Simulation summary

MEAM (force field) gives FePd in P63/mmc a cell volume per atom of 14 Å3/atom.
PET-OMat-S (machine-learned potential) predicts that TaNbTiN3 in No. 187 (uniaxial strain ∥ [11-20]: +2%) has a cell volume per atom of 11 Å3/atom.
PET-OMat-S (machine-learned potential) predicts that Co4Fe2InGe in P4/nmm has a cell volume per atom of 13 Å3/atom.
PET-MAD-S 1.6 (machine-learned potential) predicts that NaCl has a cell volume per atom of 22 Å3/atom. Experiment gives it a volume of 22.43 Å³/atom (diffraction).
PET-MAD-S 1.6 (machine-learned potential) predicts that HfZrN2 in No. 187 (+1.5% isotropic strain within the (11-20) plane) has a cell volume per atom of 12 Å3/atom.
GFN1-xTB (tight binding) predicts that AlB5N3P3 in P3m1 has a cell volume per atom of 10 Å3/atom.
PBE+D3 gives nitratine (NaNO3) in No. 167 (+2.4% isotropic strain within the (0001) plane) a cell volume per atom of 13 Å3/atom. When unstrained NaNO3 (R-3c) is measured, the volume is 12.48 Å³/atom (293 K, diffraction).
GFN1-xTB (tight binding) gives MoSSe in No. 156 (remark: doubtful: it relaxed to a cell whose proportions differ from the given one's by over 8%) a cell volume per atom of 19 Å3/atom.
GGA-PBE gives delafossite CuAlO2 in No. 166 (+2.4% isotropic strain within the (0001) plane) a cell volume per atom of 11 Å3/atom. In the lab, unstrained CuAlO2 (R-3m) shows a volume of 10.04 Å³/atom (diffraction).
PET-OMAD-S (machine-learned potential) gives Ag3Bi2 in No. 164 a cell volume per atom of 23 Å3/atom.
rigid-ion Morse (force field) gives Zr3GeO8 in No. 12 a cell volume per atom of 12 Å3/atom. In the lab, Zr3GeO8 (I-42m) shows a volume of 10.91 Å³/atom (diffraction).
r²SCAN gives PbCaSn2O6 in P4/mmm a cell volume per atom of 13 Å3/atom.
GGA-PBE gives CsBrF in No. 139 a cell volume per atom of 30 Å3/atom.
MACE-MPA-0 (machine-learned potential) gives Fe2Co2N in P4/mmm (+1.6% biaxial strain in the (001) plane) a cell volume per atom of 11 Å3/atom.
PET-MAD-S 1.6 (machine-learned potential) predicts that Si3C2Ge in No. 8 has a cell volume per atom of 13 Å3/atom.
GGA-PBEsol predicts that cubic LaCoO3 in No. 221 has a cell volume per atom of 11 Å3/atom. As measured, it has a volume of 11.15 Å³/atom (diffraction).
SevenNet-l3i5 (machine-learned potential) predicts that RuWCN in No. 25 has a cell volume per atom of 10 Å3/atom.
GGA-PBEsol predicts that rock-salt AgCl in Fm-3m (-1.5% uniaxial strain along [110]) has a cell volume per atom of 20 Å3/atom. Measurements on unstrained AgCl (Fm-3m) find a volume of 21.33 Å³/atom (diffraction).
GGA-PBEsol gives Al2GaP3 in No. 9 (+1.5% isotropic strain within the (001) plane) a cell volume per atom of 21 Å3/atom.
rev-vdW-DF2 gives Sn2SSe in No. 31 a cell volume per atom of 26 Å3/atom.
r2SCAN+D3(BJ)-ATM gives InGa3TeSe3 in No. 156 a cell volume per atom of 27 Å3/atom.
LDA gives Ag5InSnSb in No. 25 a cell volume per atom of 19 Å3/atom.
SevenNet-0 (machine-learned potential) gives Ca3SbPO8 in No. 160 a cell volume per atom of 14 Å3/atom.
PBE+D3(BJ) predicts that ZrTe2 in No. 164 (+2% isotropic strain within the (0001) plane) has a cell volume per atom of 29 Å3/atom.
PET-OMAD-S (machine-learned potential) gives Ga3Al3PSb5 in P3m1 a cell volume per atom of 27 Å3/atom.
MACE-MPA-0+D3(BJ) (machine-learned potential) predicts that Bi2Sb2S3Te3 in Cm (-1% biaxial strain in the (010) plane) has a cell volume per atom of 29 Å3/atom.
GGA-PBEsol predicts that Na4Mg2SeS3 in No. 25 has a cell volume per atom of 25 Å3/atom.
r²SCAN gives LuScSi2O7 in No. 5 (+3.6% isotropic strain within the (100) plane) a cell volume per atom of 12 Å3/atom.
GGA-PBEsol predicts that TiRuCo2Si8 in No. 10 (P = 4 GPa) has a cell volume per atom of 14 Å3/atom.
PET-MAD-S 1.6 (machine-learned potential) gives YIn4N5 in No. 87 (+1.5% isotropic strain within the (001) plane) a cell volume per atom of 13 Å3/atom.
MACE-MPA-0 (machine-learned potential) predicts that Ge2Si2C in No. 160 (-1% isotropic strain within the (0001) plane) has a cell volume per atom of 17 Å3/atom.
GFN1-xTB (tight binding) predicts that anatase TiO2 has a cell volume per atom of 10 Å3/atom. In the lab, it shows a volume of 12.01 Å³/atom (diffraction).